Simulation summary

When La$_3$Si$_2$ (space group P4/mbm) is calculated with r²SCAN+D4, the theoretical band gap is 0.00 eV.
We ran PBEsol on Cu$_2$CdSnO$_4$ (space group P$\bar{3}$m1) (under biaxial strain of +3.6% in the (0001) plane, other dimensions fixed) (remark: doubtful) and found that its net moment is 0.08 μB/atom.
We ran PBEsol on NaLiS2 (space group P63/mmc) (-1.6% uniaxial strain along [1-100]) and found that its theoretical band gap is 0.74 eV.
When unstrained Li3VO4 (Pmn21) is measured, the optical gap is 3.87 eV (single crystal, UV-visible transmission edge). When βII-trilithium vanadate (under biaxial strain of +1.5% in the (001) plane, other dimensions fixed) is calculated with r²SCANh, the theoretical smallest direct gap is 5.306 eV.
When β-SnF2 (space group P212121) is calculated with HSE06@PBE, the theoretical band gap is 4.25 eV.
When unstrained Fe (Im-3m) is measured, the saturation moment per atom is 2.2 μB (bulk). When bcc elemental iron (space group Im$\bar{3}$m) (+1% (001) biaxial strain) is calculated with revTPSS, the net moment is 2.21 μB/atom.
When PtCu$_2$ (space group Fm$\bar{3}$m) is calculated with PBEsol, the density is 11.48 g/cm³, the mean distance to the nearest neighbour is 2.473 Å, the lattice constant a is 5.712 Å and the mean distance from the Cu site to its 4 nearest neighbours is 2.473 Å.
When InAlBi2 (space group Amm2) is calculated with MACE-MPA-0 (machine-learned potential), the volume is 29.1 Å³/atom.